* Mg₂TiSiO₆ (space group R3, #146), +1% axial strain in the [0001] direction: PBE0 calculated band gap E_g 5.89 eV
* rock salt NaI, at 1.5 GPa: HSE06@PBE calculated band gap E_g 4.81 eV; vs experiment: NaI (Fm-3m) at ambient pressure: band gap = 5.8 eV
* Mn₃SeO₆ (space group R-3, #148): DFT-PBE calculated band gap E_g 0.00 eV
* cubic perovskite CaSnO₃: GW (G₀W₀@PBE) calculated band gap E_g 3.54 eV; vs experiment: CaSnO3 (orthorhombic perovskite, Pnma): band gap = 4.4 eV
* lithium magnesium phosphide (LiMgP) (space group P4/nmm, #129): DFT-PBE calculated band gap E_g 0.00 eV; vs experiment: LiMgP (cubic MgAgAs type (C1b, half-Heusler), F-43m): band gap = 2.3 eV (powder, 300 K, UV-Vis diffuse reflectance)
* lead titanium oxide (PbTiO₃) (space group Pm-3m, #221), at 8 GPa: DFT-r2SCAN calculated band gap E_g 1.91 eV
* platinum germanide (PtGe₂) (space group Pnnm, #58), sheared by +4.5% between the [010] and [100] axes: DFT-PBE calculated band gap E_g 0.00 eV; vs experiment: unstrained PtGe2 (Pnnm): band gap = 0 eV (metallic, no gap)
* Sc₂Ge₂Te₅ (space group P-3m1, #164), at 8 GPa: PBEsol0 calculated band gap E_g 0.99 eV